Ge2V2Te5 in P-3m1, P-3m1 order with 29% unlike pairs | rVV10 (remark: doubtful) | near-Fermi-level density of states (DOS, window half-width ≈ 0.4 eV): 0.688 states/eV per atom | degree of spin polarisation around E_F: 91.81 %
FePt3 in P4/mmm | PBE | calculated bandgap energy: 0.00 eV
In5AlN6 in R3 | r²SCAN | average electron effective mass: 0.08 mₑ
ω-titanium | r²SCAN | volume: 17.0 Å^3/atom [lab value: Ti (P63/mmc): volume 17.66 Å³/atom (diffraction)]
Cs2PdBr4 in P4/mmm | PBEsol (remark: without LO-TO splitting) | highest-frequency Γ mode without LO–TO splitting: 252 cm-1
ZrW3N4 in C2/m | PBEsol | volume: 10.5 Å^3/atom
Mn2S2Se, ultrathin sheet, at the lattice parameters of Ti2S2Se | PBE (remark: doubtful) | magnetic moment: 1.60 μB/atom
beta-indium monoselenide, +1.6% equibiaxial strain in (0001), other strain components zero | PBE+D3 | strain energy E_s: 3.970 meV atom⁻¹ | mean biaxial stress (tension positive): 1.208 GPa
Na2Ti7V2O19 in C2/m | r²SCAN | maximum spin magnetic moment on a single atom: 1.000 Bohr magnetons
Si5P6O25 in R-3, +3.6% biaxial strain in the (0001) plane | PBE | strain energy E_s: 12.54 meV atom⁻¹ | mean biaxial stress (tension positive): 4.722 GPa
RuFe in Cmmm | LDA | near-Fermi-level density of states (DOS, window half-width ≈ 0.2 eV): 1.450 states/eV per atom | average Fermi velocity: 3.413 10⁵ m/s | degree of spin polarisation around E_F: -4.02 % | maximum spin magnetic moment on a single atom: 2.517 Bohr magnetons
MgZnPI in P3m1, +1.6% equibiaxial strain in (0001), other strain components zero | PET-OMat-S (machine-learned potential) (remark: without LO-TO splitting) | highest-frequency Γ mode without LO–TO splitting: 346 cm-1
triiron tetraselenide in C2/m | PBEsol | near-Fermi-level density of states (DOS, window half-width ≈ 0.2 eV): 0.893 states/eV per atom | degree of spin polarisation around E_F: -21.50 % | maximum spin magnetic moment on a single atom: 1.189 Bohr magnetons [lab value: ordered moment 2.27 μB (monoclinic, pseudo NiAs type, powder, for Fe, 4.2 K, Fe(2) site, 4(i), neutron diffraction)]
LuScSi2O7 in C2, +3.6% equibiaxial strain in (100), other strain components zero | PBEsol (remark: doubtful) | m_h* (harmonic average over directions): 3.323 mₑ
BaCaFeH6 in F-43m | LDA | volume: 11.1 Å^3/atom
Ag3Cd in P63/mmc, +2% uniaxial deformation along [11-20], cell otherwise fixed | PET-OMat-S (machine-learned potential) | strain energy E_s: 2.357 meV atom⁻¹ | axial stress under uniaxial loading (tensile positive): 1.913 GPa
Pb3O2Se in I4/mmm | vdW-DF-cx | calculated bandgap energy: 0.00 eV
zirconia in P42/nmc, -0.75% biaxial strain parallel to (110) | GW (G₀W₀@PBE) | calculated bandgap energy: 5.46 eV [lab value: unstrained ZrO2 (tetragonal, P42/nmc): band gap 5.8 eV]
CoNiSi4 in P4/mmm, uniaxial strain ∥ [001]: -2% | PBE | near-Fermi-level density of states (DOS, window half-width ≈ 0.2 eV): 0.184 states/eV per atom | strain energy E_s: 1.925 meV atom⁻¹ | axial stress under uniaxial loading (tensile positive): -2.390 GPa
molybdenum disulfide, ultrathin sheet, ε_biax = +0.5% in plane | REBO (force field) | strain energy E_s: 0.897 meV atom⁻¹ | avg. in-plane σ_2D (tension > 0): 0.983 N/m
rock-salt NaBr in Fm-3m | HSE06@PBE | calculated direct gap E_g,dir: 5.307 eV [lab value: band gap 7.5 eV (NaCl structure)]
MgAuAl in F-43m, at the lattice parameters of LuAuAl | r²SCAN | near-Fermi-level density of states (DOS, window half-width ≈ 0.2 eV): 0.422 states/eV per atom | average Fermi velocity: 10.00 10⁵ m/s
CsCl-type thallium bromide in Pm-3m | r²SCAN | K_0: 24 GPa [lab value: bulk modulus 21.6 GPa]
gallium phosphide in P-6m2 | PBE (remark: doubtful: it includes the strain energy of another functional's geometry) | relative energy vs. the wurtzite polymorph: 535.8 meV atom⁻¹